Computed values

When Ti2AlSi3 [Amm2] is calculated with r2SCAN, from the optical spectrum, the plasma frequency of the Drude term is 3.38 eV.
When YTeBr [Pmmn] (temperature: 300, mass of: Y, mass: 209.0) is calculated with Boltzmann equation in r2SCAN+rVV10, with Y's mass set to 209, the relative coherence contribution to the lattice thermal conductivity at room temperature (BTE, r2SCAN, one element's mass changed) is 1.00 %, the four-phonon scattering fraction for heat-carrying modes at room temperature from the Boltzmann transport equation with r2SCAN and an altered atomic mass for one element is 17.0 %, the Λ_50 at room temperature (phonon BTE, r2SCAN, mass of one element changed) is 36.5 nm, the BTE-calculated LTC along the a axis at room temperature using r2SCAN with one element assigned a different mass is 4.80 W/(m·K), the b-direction κ_ph at room temperature from the Peierls–Boltzmann equation at the r²SCAN level, with one element assigned a different atomic mass is 3.66 W/(m·K) and the r²SCAN Boltzmann transport lattice thermal conductivity κ_lat along c at room temperature with an artificial mass for one element is 0.86 W/(m·K).
We ran r2SCAN+rVV10 on CuCd2AlSe2S2 [Cm] and found that its lattice thermal conductivity along the most conductive direction at room temperature (BTE, r2SCAN) is 3.65 W/(m·K).
We ran r2SCAN, with HSE06's ε∞ on YZr5O12 [P1] and found that its top of the phonon spectrum at Γ with the LO–TO correction applied is 765 cm^-1 and its Δn(0) is 0.64.
When V5B6 [Cmmm] is calculated with r2SCAN, the r2SCAN resistivity of a square wire of width 8 nm at room temperature, including any spin-orbit correction is 21.4 micro-ohm cm, the electron transport relaxation time τ_tr at room temperature (Drude model, r2SCAN, incl. any SOC correction) is 22.0 fs, the phonon-limited resistivity at 77 K from the Ziman formula (r2SCAN, including any spin-orbit correction) is 0.45 micro-ohm cm, the ω_p (r2SCAN + SOC correction, if any) is 4.20 eV, the phonon-limited TCR at room temperature (r2SCAN, including any SOC correction) is 0.493 % per K and the ratio of worst-direction to best-direction resistivity in r2SCAN, after any SOC correction is 1.47.
When CoV2Se4 [C2/m] is calculated with r2SCAN, the enthalpy of formation is -0.79 eV per atom.
We ran r2SCAN on SrGa2P2 [R-3m] and found that its κ_lat along the a axis at room temperature from the phonon Boltzmann equation in r2SCAN is 11.63 W/(m·K), its lattice contribution to the thermal conductivity along b at room temperature (Boltzmann transport, r2SCAN meta-GGA) is 11.63 W/(m·K), its c-axis phonon thermal conductivity κ_ph at room temperature (Boltzmann transport equation, r²SCAN meta-GGA) is 9.88 W/(m·K), its Λ_50 at room temperature (phonon BTE, r2SCAN) is 51.9 nm, its directionally averaged lattice thermal conductivity κ_l at room temperature for a monoisotopic composition (Peierls–Boltzmann equation, r2SCAN) is 11.27 W/(m·K) and its four-phonon scattering fraction for heat-carrying modes at room temperature from the Boltzmann transport equation with r2SCAN is 6.7 %.
We ran r2SCAN on the (101) surface of CaCu2O2 [P41212] and found that its surface formation energy is 1.03 J/m².
We ran r2SCAN with independent particles and r2SCANh's gap, at long wavelengths on CuInTeS [I212121] (gap: own, wavelength: 589, thickness: 500) and found that its n(0) (IPA) is 3.046 and its independent-particle birefringence Δn in the long-wavelength limit is 0.088.
We ran r2SCAN+rVV10 on Cu2InAlSe2S2 [P1] and found that its bulk modulus is 76 GPa.
In the lab, Ba5Si8O21 (C2/c) shows a volume of 15.52 Å³/atom (diffraction). When Ba5Si8O21 [C2/c] is calculated with r2SCAN, the volume is 15.7 Å³/atom.
We ran r2SCAN on La3NiGa [C2/m] and found that its crystallographic density D_x is 6.90 g/cm^3, its energy above the convex hull of competing phases is 28 meV per atom, its cohesive energy of the solid is 4.24 eV per atom and its density of states at the Fermi energy is 0.89 per eV per atom.
When LiV4O5F7 [P1] is calculated with r2SCAN+U, the mean free path at which the normalized cumulative κ_ph reaches 0.5 at room temperature in r²SCAN+U BTE calculations is 20.0 nm and the r2SCAN+U BTE 4ph share of heat-carrying phonon scattering at room temperature is 5.7 %.
We ran r2SCAN, for the best-conducting or the mean polarisation on LaIrSn [P-62m] (remark: above a zero of ε1 at 0.86 eV that is too damped to count) and found that its lowest plasmon energy for the electric field along the most conductive direction or averaged over directions is 13.69 eV.
When SbAs3Se6 [P2_1/m] is calculated with r2SCAN+rVV10, the volume is 25.7 Å³/atom.
In the lab, MgMn6Ge6 (P6/mmm) shows an ordered moment of 2.02 μB (for Mn, 1.4 K, neutron powder diffraction) and a saturation moment per atom of 0.9385 μB (polycrystal, in a saturating field, 5 K, magnetisation at 9 T). When MgMn6Ge6 [Cmmm] is calculated with r2SCAN (remark: the magnetic order is undecided), the highest magnetic moment on any atom is 3.21 μ_B, the magnetization is 0.00 T, the modulus of the electron spin polarization P(E_F) is 0.00 % and the energy gain of the FM state over the most stable alternative spin configuration is -1 meV per magnetic atom.
When 1T-cobalt ditelluride is calculated with Meep, on r2SCAN+rVV10, the wire grid polarizer contrast ratio at 365 nm is 24.5 dB and the 365 nm transmittance as a wire-grid polarizer is 65 %.
When MnRu3 [P63/mmc] is calculated with r2SCAN, the crystallographic density D_x is 11.03 g/cm^3, the energy above the convex hull of competing phases is 35 meV per atom, the cohesive energy of the solid is 5.56 eV per atom and the density of states at the Fermi energy is 0.71 per eV per atom.
We ran r2SCAN on the (010) surface of La2NiPtO6 [P21/c] and found that its surface formation energy is 1.51 J/m².
We ran r2SCAN+rVV10 with the gap of HSE06, with independent particles on ordered Mg0.75Zn0.25Te [P-43m] and found that its extinction coefficient k of the film at 365 nm is 0.18 and its film refractive index at 365 nm is 2.97.
When the (105) CaMn2Ge2 surface [I4/mmm] is calculated with r2SCAN, the surface formation energy is 1.12 J/m².
When CsTiVF6 [Imma] is calculated with derived from displacements and Berry phases for the dielectric response (r2SCAN+U), the ω_min of the polar optical modes is 25 cm^-1.
We ran r2SCAN on the (11-20) Mn3CrSe6 surface [R-3] and found that its WF is 5.53 eV.
When the (110) Ag2Ga2TeSe3 surface [C2] is calculated with r2SCAN+rVV10, the surface formation energy is 0.47 J/m².